compound & symmetry & case & theory & remark & average volume per atom [Å³ per atom] & measured \\
\hline
β-lead(IV) oxide & - & +3% equibiaxial strain in (001) & SCAN+rVV10 & - & 14.5 & unstrained PbO2 (P42/mnm): volume = 13.88 Å³/atom (diffraction) \\
BaFCl & #129 & - & WC & - & 22.2 & volume = 23.25 Å³/atom (diffraction) \\
lead zirconium oxide (PbZrO$_3$) & #11 & - & DFT-r2SCAN & - & 14.0 & PbZrO3 (Pbam): volume = 14.25 Å³/atom (300 K, diffraction) \\
CoPd$_4$Zn & #123 & - & rVV10 & - & 14.7 & - \\
NbPt$_2$ & #71 & - & HISS & - & 15.5 & volume = 15.60 Å³/atom (diffraction) \\
InAl$_3$Sb$_3$As & #156 & -1% equibiaxial strain in (11$\bar{2}$0) & DFT-HSE06 & - & 28.6 & - \\
delafossite AgInO2 & R-3m & - & SevenNet-l3i5 (machine-learned potential) & - & 15.5 & volume = 14.63 Å³/atom (diffraction) \\
alpha-tantalum hemicarbide & - & -3% equibiaxial strain in (10$\bar{1}$0) & MACE-MPA-0 (machine-learned potential) & - & 13.3 & unstrained Ta2C (P-3m1): volume = 13.77 Å³/atom (293 K, diffraction) \\
WCoFe$_6$ & #69 & - & DFT-PBEsol & doubtful & 10.8 & - \\
Mg$_3$ZnSTe$_3$ & #160 & - & DFT-PBEsol & - & 29.1 & - \\
Cu$_5$Hg & #65 & - & MACE-MPA-0 (machine-learned potential) & - & 13.6 & - \\
magnesium metagermanate (MgGeO$_3$) & #11 & at a pressure of 1 GPa & HSE06+D3 & - & 11.9 & MgGeO3 (C2/c) at ambient pressure: volume = 10.88 Å³/atom (293 K, diffraction) \\